Calculated properties

Formula, Symmetry, System, Method, Remark, Result, measured
AuCu3-type ScIn3, Pm-3m, on the lattice of YIn3, DFT (PBEsol), -, electron-phonon coupling constant λ 0.629; conduction-electron mean free path at 300 K 6.695 nm, -
3R-CaSi2, -, -, DFT (PBEsol), "doubtful: the k-mesh, or the interpolation on it, may be too coarse", electron-phonon coupling constant λ 0.166, -
D022 TiAl3, -, uniaxial [110] strain of -1%, DFT (PBEsol), -, electron-phonon coupling constant λ 0.157; conduction-electron mean free path at 300 K 16.06 nm, -
fcc La, Fm-3m, -, DFT (PBEsol), doubtful, electron-phonon coupling constant λ 3.087; conduction-electron mean free path at 300 K 0.860 nm, "La (α, P63/mmc): electron–phonon coupling constant = 0.76"
TiNi2Al, "Fm-3m, no. 225", -, DFT (r2SCAN), -, electron-phonon coupling constant λ 0.680; conduction-electron mean free path at 300 K 2.361 nm, -
W, -, -, DFT (r2SCAN), -, electron-phonon coupling constant λ 0.257; conduction-electron mean free path at 300 K 19.30 nm, electron–phonon coupling constant = 0.26 (femtosecond pump-probe reflectivity)
TaV, "Pm-3m, no. 221", -, DFT (r2SCAN), -, electron-phonon coupling constant λ 1.272; conduction-electron mean free path at 300 K 2.101 nm, "Ta0.5V0.5 (alloy, Im-3m): electron–phonon coupling constant = 0.558 (by McMillan's formula, McMillan formula)"
beta-LiAl, "Fd-3m, no. 227", uniaxial [110] strain of -2%, DFT (PBEsol), -, electron-phonon coupling constant λ 0.273; conduction-electron mean free path at 300 K 12.28 nm, -